First-principles data

crystal	symmetry	system	experiment	functional	remark	average volume per atom [A^3/atom]
Pt2NiAl3	P-4m2	-	-	GGA-PBEsol	-	16.4
WPO4F	C2/c, #15	(001)-plane biaxial strain: +1%	-	r²SCAN	-	13.4
La2Cu2S5	P42/m, #84	-	-	HSE	-	22.2
C6H10S6	C2	at 6 GPa	-	rVV10	-	10.4
Mo3S4	R-3	at 3 GPa	Mo3S4 (R-3) at ambient pressure: volume 18.99 Å³/atom (diffraction)	non-SCC DFTB+LJ (tight binding)	doubtful: it relaxed to a cell whose proportions differ from the given one's by over 8%	21.0
V2TiZr2N5	R3m	+1.5% uniaxial strain along [0001]	-	SG4	-	10.0
CsTlTcFCl5	P4mm, #99	-	-	r²SCAN	-	27.2
HfO	P-62m, #189	-1% uniaxial strain parallel to [11-20]	-	MACE-MPA-0 (machine-learned potential)	-	12.6